Computed values

| crystal | symmetry | system | measured | functional | remark | formation energy per atom [eV/atom] |
|---|---|---|---|---|---|---|
| ClCsI2Pb | #123 | - | - | DFT (LDA) | doubtful: it includes the strain energy of another functional's geometry | -1.49 |
| Pt3S2Se4 | #156 | - | - | r²SCAN+D3(BJ)-ATM | doubtful: it relaxed to a cell whose proportions differ from the given one's by over 8% | -0.47 |
| C2HfSi | #8 | - | - | DFT-PBEsol | - | -0.07 |
| CMg2Na2S | #99 | - | - | SevenNet-l3i5 (machine-learned potential) | - | -0.26 |
| Co4Ge7Hf2Tb2 | #139 | - | - | DFT-PBE | - | -0.55 |
| ScInN2 | Fd-3m | - | - | DFT-r2SCAN | - | -1.03 |
| TiSi (titanium monosilicide) | #65 | - | TiSi (Pnma): formation enthalpy = -164.6 kJ/mol, or -0.853 eV/atom (298 K) | DFT-PBE | - | -0.53 |
| Hf4N3V | #194 | - | - | PET-OMat-S (machine-learned potential) | - | -1.29 |
| BrMnPZn | #160 | - | - | rev-vdW-DF2 | - | -0.28 |
| Mg5S3SeTe | Imm2 | - | - | MACE-MPA-0 (machine-learned potential) | - | -1.26 |
| MgO5Zn4 | #166 | - | - | DFT-PBEsol | - | -1.67 |
| Mn3Ag2Zn5 | P4/mmm | - | - | MACE-MPA-0 (machine-learned potential) | - | -0.01 |
| MgO5Zr2 | #63 | - | - | SevenNet-l3i5 (machine-learned potential) | - | -3.16 |
| Al2In3P2Sb3 | #44 | - | - | PET-OMat-S (machine-learned potential) | - | -0.16 |
| As2Se3V3 | #189 | - | - | DFT-PBEsol | - | -0.29 |
| In3SbS2Se4 | Cm | - | - | PBEsol+D3(BJ) | doubtful: it includes the strain energy of another functional's geometry | -0.47 |
| AgLi2Sb | #225 | - | - | SCAN | - | -0.43 |
| CsCu3S2 | #164 | - | - | PET-OMAD-S (machine-learned potential) | - | -0.51 |
| orthorhombic NiGe | Pnma | - | - | DFT-PBE | doubtful: it includes the strain energy of another functional's geometry | -0.30 |
| CrMnV2O7 | C2 | - | - | PW91 | doubtful: it includes the strain energy of another functional's geometry | -2.11 |
| As3In5P2 | #44 | - | - | DFT-r2SCAN | - | -0.38 |
| As2Ga3P | #186 | - | - | revPBE | - | -0.36 |
| CaCrF6K | #150 | - | - | PBE+U | - | -3.46 |
| AlGaN2 | Pmma | - | - | MACE-MPA-0 (machine-learned potential) | doubtful: it includes the strain energy of another functional's geometry | -0.51 |
| Li2AlInTe4 | I-4 | - | - | DFT-r2SCAN | - | -0.83 |
| CoPt2Cu | Pmmm | - | - | MACE-MPA-0 (machine-learned potential) | - | -0.12 |
| Mg5Se6Zn | #146 | - | - | DFT (LDA) | - | -1.14 |
| CoCuTa2 | #123 | - | - | PET-OMat-S (machine-learned potential) | - | 0.00 |
| FeMo2 | #164 | ordered P-3m1 structure with 67% unlike-atom pairs | - | DFT (LDA) | doubtful: it includes the strain energy of another functional's geometry | 0.15 |
| B2 caesium bromide | - | - | formation enthalpy = -405.8 kJ/mol (298 K) | DFT-r2SCAN | - | -2.13 |
| BaInSi2Zr | #65 | - | - | DFT-PBE | - | -0.30 |
| WO3 (tungstia) | #113 | - | WO3 (P21/c): formation enthalpy = -842.9 kJ/mol | DFT-PBE | - | -2.17 |